Simulation summary

Formula  Space group  Case  Functional  Remark  Result  experiment
CsLi2Bi  Pmmn, #59  -  r²SCAN+rVV10  -  net magnetic moment 0.00 μB per atom  -
sphalerite-type CdTe  -  -  r²SCAN+rVV10  -  shear modulus 14 GPa; Young's modulus 37 GPa  shear modulus = 14 GPa (polycrystal, 298 K), Young's modulus = 37 GPa (zincblende)
VMn2NiP2  Pmc2_1, #26  -  r2SCAN  -  density 6.37 g/cm³; energy above competing phases 16 meV/atom; cohesive energy 4.44 eV/atom; states at Fermi level 0.14 per eV per atom  -
Nb5Ga3  I4/mcm, #140  -  PBEsol  -  formation energy -0.37 eV per atom  formation enthalpy = -212 kJ/mol, or -0.275 eV per atom (give or take 0.018, by direct synthesis calorimetry)
NaHoCl4  P-1, #2  (111) facet  r²SCAN+rVV10  4f levels left out  ionization potential 7.86 eV  -
Ti2ReB2  P4/mbm, #127  (201) facet  r2SCAN  -  surface energy 3.38 J/m²  -
PbFCl-type SrClF  -  -  r2SCAN  -  density 3.97 g/cm³; energy above competing phases -57 meV/atom; cohesive energy 4.93 eV/atom  -
orthorhombic FeGaO3  Pna2_1, #33  -  r2SCAN  -  bulk modulus 192 GPa  bulk modulus = 226 GPa (Pc2_1n)
BiScO3  R3c, #161  -  r2SCAN  -  volume 13.8 Å³ per atom  BiScO3 (C2): volume = 13.73 Å³/atom (diffraction)
Ti3Mo3B4  Amm2  -  r2SCAN  -  density 6.94 g/cm³; energy above competing phases 8 meV/atom; cohesive energy 6.29 eV/atom; states at Fermi level 0.27 per eV per atom  -
FeTiTaO6  P42nm  (110) surface  r²SCAN+U  -  surface energy 0.84 J/m²  -
ScIn(BO3)2  R-3, #148  -  G0W0 with spin-orbit coupling  -  calculated band gap 6.81 eV  -
Hg3BeTe4  P-43m, #215  -  G₀W₀@HSE06 with spin-orbit coupling  -  inversion energy by G0W0 (negative if inverted) 0.85 eV; margin of the class by G0W0 0.85 eV  -
Ho2O2Se  I4/mmm, #139  (103) facet  r2SCAN  4f levels left out  ionization potential 4.30 eV  -
ZnGaPS  R3m  -  r²SCAN+rVV10  -  density 4.16 g/cm³; energy above competing phases 25 meV/atom; cohesive energy 3.55 eV/atom  -
Cr3Mn3Ni16Si7  R3m, #160  -  r2SCAN  -  volume 11.6 Å³ per atom  -